formula	space group	method	compression modulus [GPa]	experiment
In3Al2P5	R3m	PET-OMat-S (machine-learned potential)	67	-
NaSc3HgSb2As2	Cmm2	PBE	41	-
Ga2AlAsSb2	Imm2	PBE	50	-
ordered InP0.5As0.5	R-3m	PET-OMat-S (machine-learned potential)	60	-
ordered Hf0.5Zr0.5N	P-6m2	PET-OMAD-S (machine-learned potential)	236	-
Zn4Te2SSe	Amm2	PET-OMAD-S (machine-learned potential)	57	-
Sc2AlN3	C2/m	PBE	210	-
ordered SnSi0.5Ge1.5N4	Pm	PET-OMat-S (machine-learned potential)	110	-
ScInAlGaO6	R3	MACE-MPA-0 (machine-learned potential)	167	-
Cs3RbAu7Sn2	R3m	PET-OMat-S (machine-learned potential)	32	-
BPC2	P2221	PBEsol	263	-
Zr2VC3	Immm	PET-OMat-S (machine-learned potential)	225	-
Na2NbSbO6	R3	LDA	86	-
Cd5HgSe3Te3	Cm	PBEsol	46	-
ordered Sn0.5Si0.5O2	C2	MACE-MPA-0 (machine-learned potential)	35	-
AgCuBr2	R3m	PET-MAD-S 1.6 (machine-learned potential)	39	-
AuCuSn2	P-3m1	PBE	76	-
ordered Ga2Se0.5S2.5	P1	PET-MAD-S 1.6+D3(BJ) (machine-learned potential)	42	-
TeSe	P4/mmm	PBEsol	50	-
CoCu3	Pm-3m	PBEsol	176	-
ordered Al0.125In0.875P0.375As0.25Sb0.375	Pm	PET-OMAD-S (machine-learned potential)	53	-
Pd3RuPt2Si3	Amm2	MACE-MPA-0 (machine-learned potential)	193	-
ScIn3O6	R3	PBEsol	171	-
rock-salt zinc monoxide	-	r²SCAN	193	bulk modulus = 202.5 GPa (powder, 300 K, high-pressure X-ray diffraction)